Ge2S3Se (No. 6), (100)-plane biaxial strain: +2% / DFT (LDA) / calculated band gap E_g 0.00 eV
CuBC4N4 (No. 215), (111)-plane biaxial strain: -1.2% / HISS / calculated band gap E_g 5.47 eV
SnWPt2S4Se4 (C2/m) / HSEsol / calculated band gap E_g 0.00 eV
ScTaO4 (No. 109), lattice parameters set to IrTaO4 values / evGW0@r²SCAN / calculated band gap E_g 5.33 eV
Ti4AlN2S (No. 187), lattice parameters set to Ti4AlC2S values / WC / calculated band gap E_g 0.00 eV
BiNO2F6 (No. 65) / rSCAN / calculated band gap E_g 3.93 eV
HfZrCoNi (No. 38), (001)-plane biaxial strain: -1% / DFT-HSE06 / calculated band gap E_g 0.00 eV
InAlN2 (No. 31) / DD-r²SCANH / calculated band gap E_g 2.54 eV; vs lab value: Al0.5In0.5N (alloy, wurtzite, P63mc): optical gap = 2.56 eV (film, sputtered on sapphire, degenerate n-type 10^20-10^21 cm-3, Burstein-Moss shifted)
Al5P3BiSb (No. 160) / DFT-HSE06 / calculated band gap E_g 0.26 eV
B8 BaO, +2% biaxial strain parallel to (10-10), zero out-of-plane strain / DFT-r2SCAN / calculated band gap E_g 2.88 eV; vs lab value: unstrained BaO (rocksalt, Fm-3m): band gap = 4.0 eV
rock-salt CaO, -3% uniaxial strain parallel to [110] / DFT-PBEsol / calculated band gap E_g 3.43 eV; vs lab value: unstrained CaO (Fm-3m): band gap = 7.03 eV
RbTlHfF6 (P312) / DFT-r2SCAN / calculated band gap E_g 5.41 eV
La4AlGa3 (No. 8), (001)-plane biaxial strain: -2% / DFT-PBEsol / calculated band gap E_g 0.00 eV
BaSr3Ni4Si4 (No. 107), at 2 GPa / HSEsol+SOC / calculated band gap E_g 0.00 eV
La2CoGe (No. 160), lattice parameters set to La2CoSi values / DFT-HSE06 / calculated band gap E_g 0.00 eV
CaPbF6 (No. 225), at 4 GPa / GW (G0W0@r²SCAN) / calculated band gap E_g 7.90 eV
InB4N3As2 (No. 160) / vdW-DF2 / calculated band gap E_g 0.00 eV
WO3 (No. 113) / PBE0 / calculated band gap E_g 3.31 eV; vs lab value: WO3 (P21/c): band gap = 2.7 eV (n-type)
ceria (CeO2) (Fm-3m) / DFT (LDA) / calculated band gap E_g 1.98 eV; vs lab value: band gap = 3.23 eV (fluorite, diffuse reflectance)
CdGePAs (No. 160) / DFT-HSE06 / calculated band gap E_g 0.00 eV
Ga3AlP2Sb2 (P3m1), -2% uniaxial strain along [11-20] / DFT-r2SCAN / calculated band gap E_g 0.00 eV
L12 VNi3 / DFT-HSE06 / calculated band gap E_g 0.00 eV
LuAlO3 (No. 11) / DD-RSH-CAM+SOC / calculated band gap E_g 7.47 eV
NaF (No. 194) / PBEsol+D3 / calculated band gap E_g 5.60 eV; vs lab value: NaF (Fm-3m): band gap = 11.5 eV (approximate)